DFT results

* Zr$_3$GeO$_8$ (I$\bar{4}$2m, tetragonal): DFT (r2SCAN) theoretical electronic band gap 4.60 eV
* NaTaSe$_2$ (P6$_3$/mmc, hexagonal): hybrid DFT (HSE06) theoretical electronic band gap 0.89 eV
* CaPtHf$_2$O$_6$ (Cmmm, orthorhombic): hybrid DFT (HSE06) theoretical electronic band gap 2.46 eV
* SrCaTa$_2$Nb$_2$O$_{12}$ (P2$_1$, monoclinic): r2SCANh theoretical electronic band gap 4.55 eV
* HgSn$_4$ (P6/mmm, hexagonal): DFT (r2SCAN) theoretical electronic band gap 0.00 eV
* MgSnN$_2$ (magnesium tin nitride) (P$\bar{4}$m2, tetragonal): hybrid DFT (HSE06) theoretical electronic band gap 2.03 eV [experiment: MgSnN2 (alloy, Fm-3m): band gap 2.3 eV]
* Re$_4$Os$_2$Ir (P6$_3$/mmc, hexagonal): DFT (r2SCAN) theoretical electronic band gap 0.00 eV
* CoRu (Pmma, orthorhombic): DFT (r2SCAN) theoretical electronic band gap 0.00 eV
* 8H-SiC (P63mc): DD-RSH-CAM theoretical electronic band gap 2.89 eV [experiment: band gap 2.86 eV (8H, indirect, exciton gap)]
* CuGaCl$_4$ (P$\bar{4}$2c, tetragonal): r2SCAN+U+rVV10 theoretical electronic band gap 3.20 eV
* TlBaPbBiAsF$_5$ (P3m1, trigonal): hybrid DFT (HSE06) theoretical electronic band gap 1.03 eV
* CaMgPd$_2$ (Fm$\bar{3}$m, cubic): DFT (r2SCAN) theoretical electronic band gap 0.00 eV